We ran r²SCAN on N_i in TiSiO4 (F-43m) (remark: with one O atom pushed out of its site, with the framework broken) and found that its binding energy of one added N atom is -3.48 eV.
When Ca3Si4 (Immm) is calculated with r²SCAN, the bulk modulus is 61 GPa.
When the (001) surface of Sr2PdO3 (Immm) is calculated with r²SCAN, the surface energy is 0.7 J/m2.
When Ca3V2O7 (Cmc21) is calculated with r²SCAN, the bulk modulus is 164 GPa.
When full-Heusler Co2MnGe is calculated with r²SCAN, the formation energy is -0.3 eV/atom. Measurements on it find a formation enthalpy of -126.4 kJ/mol (powder, 298 K, high-temperature direct synthesis calorimetry).
When the (0001) facet of hcp Ru (P63/mmc) is calculated with r²SCAN, the adsorption energy of F by r2SCAN is -0.404 eV.
We ran the study of a defect (r2SCAN, against HSE06's band edges) on interstitial Pd in moganite-type AlPO4 (P2/c) and found that its defect's formation energy in mid-gap, under the growth that favours it is 3.61 eV and its interstitial's formation energy in mid-gap, from its element is 3.61 eV.
When Zn_i in Al2Si2O7 (C2/c) is calculated with the study of a defect (r2SCAN, against HSE06's band edges), the defect's formation energy in mid-gap, under the growth that favours it is 2.72 eV and the interstitial's formation energy in mid-gap, from its element is 2.72 eV.
We ran r²SCAN on the (01-12) facet of Zr3N2 (R-3c) and found that its adsorption energy of whole H2 in r2SCAN is -0.40 eV.
We ran r2SCAN+rVV10 on the (112) surface of GdSb2 (Cmce) and found that its work function is 4.3 eV.
We ran the study of adsorption in BEEF-vdW (on RPBE's structures) on the (210) surface of MoCoB (Pnma) and found that its spread of the adsorption energy of CO over BEEF-vdW's ensemble is 0.18 eV.
We ran HSEsol on Cu8ZnBe15Ga8Te32 (P-4) and found that its formation energy is -0.4 eV/atom.
We ran r²SCAN on FeCo5Ga4 (P4/mmm) and found that its density is 8.99 g/cm³, its energy above competing phases is 14 meV/atom, its cohesive energy is 4.15 eV/atom and its states at Fermi level is 0.26 per eV per atom.
We ran r²SCAN on ScCu3Al2 (P-3m1) and found that its formation energy is -0.3 eV/atom.
We ran r2SCAN+D4 on Zr2PI2 (P-3m1) and found that its shear modulus is 21 GPa and its Young's modulus is 53 GPa.
We ran r²SCAN on a dilute Re solute in Ta5Ru6Rh (Immm) and found that its heat of solution of Re is -0.35 eV, its heat of solution of Re at saturation is 0.13 eV and its change of volume by one atom of Re is 0.9 Å³.